Calculated properties

1. C4OS5 (Pc): HSE06+D3 lattice constant a 4.102 Å, unit-cell edge length b 11.08 Å, c lattice constant 8.950 Å, volumetric mass density 1.908 g cm⁻³, average nearest-neighbor distance 1.527 Å, conventional unit cell angle β 106.3 ° [lab value: a = 3.964, b = 11.021 Å (single crystal, 294 K, single-crystal X-ray diffraction, on the paper's own axes)]
2. SnGeGa4Se8 (R3m, #160), on the lattice of SnGeIn4Se8: AM05 density of states within about 0.4 eV of the Fermi energy 0.380 states/eV per atom
3. CuAgSe6 (C2/m, #12): rev-vdW-DF2 V/N 24.3 A^3/atom
4. CuNi3 (Pmm2, #25): DFT-PBEsol volumetric mass density 9.374 g cm⁻³, average nearest-neighbor distance 2.448 Å, lattice constant a 2.453 Å, unit-cell edge length b 4.047 Å, c lattice constant 4.275 Å, mean distance between the copper site and the 12 closest atoms 2.469 Å